First-principles data

Q: What does r2SCAN meta-GGA give for monoclinic CsSbS2 (P2_1/c)?
A: The lattice constant a is 7.840 angstrom, the unit-cell edge length b is 9.904 angstrom and the lattice parameter c is 7.125 angstrom.
When it is measured, a = 7.715, c = 7.059 Å (structure determination, on the paper's own axes).

Q: What does HSE06+D3 give for monoclinic BaNd2Ti3O10 (P2_1/m) (remark: it relaxed far from the starting structure)?
A: The lattice constant a is 7.616 angstrom, the unit-cell edge length b is 7.542 angstrom, the lattice parameter c is 14.259 angstrom and the angle between the a and c axes is 97.55 °.

Q: What does B3LYP give for tetragonal V5Ge3 (I4/mcm)?
A: The lattice constant a is 9.784 angstrom and the lattice parameter c is 4.897 angstrom.
When V5Ge3 (I4/mcm) is measured, a = 9.55, c = 4.83 Å (W5Si3 type).

Task: estimate the RPBE result for RuB2-type osmium diboride.
Answer: lattice constant a 2.899 angstrom, unit-cell edge length b 4.716 angstrom and lattice parameter c 4.105 angstrom
As measured, it has a = 2.873 Å (powder XRD, on the paper's own axes).

Task: estimate the rVV10 result for Tl6SeI4 (P4/mnc).
Answer: lattice constant a 9.260 angstrom and lattice parameter c 9.781 angstrom
When it is measured, a = 9.18, c = 9.68 Å.

Q: What does r2SCANh give for orthorhombic La4310 (La4Ni3O10) (Cmce)?
A: The lattice constant a is 5.399 angstrom, the unit-cell edge length b is 27.884 angstrom and the lattice parameter c is 5.483 angstrom.
In experiments on it, a = 5.413, b = 27.96, c = 5.462 Å (diffraction, on the paper's own axes).

Task: estimate the r2SCAN+rVV10 result for rock-salt lithium hydride.
Answer: lattice constant a 3.998 angstrom
When it is measured, a = 4.083 Å (fcc).

Q: What does HSE06 hybrid DFT give for monoclinic NaSmP2S6 (P2_1/c)?
A: The lattice constant a is 11.926 angstrom, the unit-cell edge length b is 7.377 angstrom, the lattice parameter c is 11.131 angstrom and the angle between the a and c axes is 112.61 °.

Task: estimate the HSE06+D3 result for orthorhombic Mn3B4 (Immm).
Answer: lattice constant a 2.923 angstrom, unit-cell edge length b 3.022 angstrom and lattice parameter c 12.865 angstrom
Experimentally, it has a = 2.96, b = 3.032, c = 12.86 Å (diffraction, on the paper's own axes).

Q: What does GGA-PBE give for orthorhombic PbVO2(SeO3)F (Pbca)?
A: The lattice constant a is 8.333 angstrom, the unit-cell edge length b is 13.223 angstrom and the lattice parameter c is 10.030 angstrom.
When it is measured, a = 8.147, b = 13.026, c = 9.812 Å (293 K, diffraction, on the paper's own axes).

Q: What does HSE06+D3 give for orthorhombic platinum silicide (Pnma)?
A: The lattice constant a is 5.547 angstrom, the unit-cell edge length b is 3.513 angstrom and the lattice parameter c is 5.891 angstrom.
In experiments on PtSi (Pnma), a = 5.595, b = 3.603, c = 5.932 Å (diffraction, on the paper's own axes).

Q: What does r2SCAN meta-GGA give for orthorhombic copper thiocyanate (CuSCN) (Pbca)?
A: The lattice constant a is 6.581 angstrom, the unit-cell edge length b is 10.969 angstrom and the lattice parameter c is 7.146 angstrom.
Experimentally, CuSCN (Pbca) has a = 6.662, b = 10.994, c = 7.224 Å (diffraction, on the paper's own axes).

Q: What does GGA-PBEsol give for alpha-zirconium monosilicide?
A: The lattice constant a is 6.949 angstrom and the lattice parameter c is 5.280 angstrom.
When ZrSi (Pnma) is measured, a = 6.993, b = 3.784, c = 5.3 Å (powder, Debye-Scherrer XRD, on the paper's own axes).

Q: What does rev-vdW-DF2 give for chromium aluminum carbide MAX phase?
A: The lattice constant a is 2.834 angstrom and the lattice parameter c is 12.647 angstrom.
Measurements on it find a = 2.863, c = 12.83 Å (powder XRD).

Q: What does GGA-PBEsol give for C40 TaSi2 (P6422)?
A: The lattice constant a is 4.761 angstrom and the lattice parameter c is 6.557 angstrom.
Experimentally, it has a = 4.778, c = 6.558 Å (CrSi2 type).

Q: What does MS2 give for cubic HoPt2 (Fd-3m)?
A: The lattice constant a is 7.556 angstrom.
Experimentally, it has a = 7.586 Å (diffraction).

Q: What does B3LYP give for monoclinic Bi4O3(BO3)2 (P2_1/c)?
A: The lattice constant a is 11.315 angstrom, the unit-cell edge length b is 6.785 angstrom, the lattice parameter c is 11.260 angstrom and the angle between the a and c axes is 90.08 °.

Task: estimate the rev-vdW-DF2 result for cubic tetraiodosilane (SiI4) (Pa-3).
Answer: lattice constant a 11.817 angstrom
Experimentally, it has a = 12.01 Å (cubic).

Q: What does HSE06 hybrid DFT give for cubic ytterbium hexaboride (YbB6) (Pm-3m)?
A: The lattice constant a is 4.131 angstrom.
Experiment gives it a = 4.148 Å (polycrystal).

Q: What does PBE0 give for Pd3P2S8 (P-3m1)?
A: The lattice constant a is 7.182 angstrom and the lattice parameter c is 7.468 angstrom.
Experiment gives it a = 6.836, c = 7.239 Å (diffraction).

Task: estimate the PBE+D3 result for dhcp lanthanum.
Answer: lattice constant a 3.670 angstrom and lattice parameter c 11.761 angstrom
Experimentally, La (P63/mmc) has a = 3.754 Å (hcp (A3), 293 K).

Task: estimate the BLYP result for lorándite TlAsS2 (remark: it relaxed far from the starting structure).
Answer: lattice constant a 6.659 angstrom, unit-cell edge length b 12.176 angstrom, lattice parameter c 15.396 angstrom and angle between the a and c axes 110.10 °

Task: estimate the vdW-DF-cx result for orthorhombic zirconium triiodide (ZrI3) (Pmmn).
Answer: lattice constant a 6.469 angstrom, unit-cell edge length b 12.544 angstrom and lattice parameter c 7.237 angstrom
In experiments on ZrI3 (Pmmn), a = 6.679, b = 12.594, c = 7.292 Å (293 K, diffraction, on the paper's own axes).

Task: estimate the PBE0 result for Fe3C-type Pd3Si.
Answer: lattice constant a 5.849 angstrom, unit-cell edge length b 7.558 angstrom and lattice parameter c 5.233 angstrom
When it is measured, a = 5.735, b = 7.555, c = 5.26 Å (diffraction, on the paper's own axes).

Q: What does GGA-PBEsol give for perovskite praseodymium scandate?
A: The lattice constant a is 5.784 angstrom, the unit-cell edge length b is 8.007 angstrom and the lattice parameter c is 5.584 angstrom.
Measurements on it find a = 5.78, b = 8.025, c = 5.608 Å (298 K, diffraction, on the paper's own axes).

Q: What does optB88-vdW give for CrOCl (Pmmn)?
A: The lattice constant a is 3.182 angstrom, the unit-cell edge length b is 3.869 angstrom and the lattice parameter c is 7.731 angstrom.
As measured, it has a = 3.179 Å (on the paper's own axes).

Task: estimate the vdW-DF3-opt2 result for 1:2 ordered perovskite barium magnesium tantalate.
Answer: lattice constant a 5.776 angstrom and lattice parameter c 7.098 angstrom
In experiments on it, a = 5.782, c = 7.067 Å (trigonal).

Task: estimate the r2SCAN meta-GGA result for Li2CdGeS4 (Pmn21).
Answer: lattice constant a 7.775 angstrom, unit-cell edge length b 6.856 angstrom and lattice parameter c 6.403 angstrom
In experiments on it, a = 7.737, b = 6.85, c = 6.369 Å (296 K, diffraction, on the paper's own axes).

Q: What does vdW-DF3-opt2 give for triclinic Tl4Nb2S11 (P-1)?
A: The lattice constant a is 7.720 angstrom, the unit-cell edge length b is 8.814 angstrom, the lattice parameter c is 13.256 angstrom, the lattice angle α is 72.94 °, the angle between the a and c axes is 88.58 ° and the unit cell angle ∠(a, b) is 86.12 °.

Task: estimate the AM05 result for hexagonal La5Ge3 (P6_3/mcm).
Answer: lattice constant a 8.926 angstrom and lattice parameter c 6.772 angstrom
In experiments on it, a = 8.96, c = 6.8 Å (hexagonal).

Task: estimate the r2SCAN+rVV10 result for orthorhombic calcium metatantalate (CaTa2O6) (Pnma).
Answer: lattice constant a 11.059 angstrom, unit-cell edge length b 7.484 angstrom and lattice parameter c 5.338 angstrom
In the lab, it shows a = 11.068, b = 7.505, c = 5.378 Å (diffraction, on the paper's own axes).

Q: What does SCAN give for InF3 (R-3c)?
A: The lattice constant a is 5.242 angstrom and the lattice parameter c is 14.606 angstrom.
Experimentally, it has a = 5.419, c = 14.43 Å (VF3 type).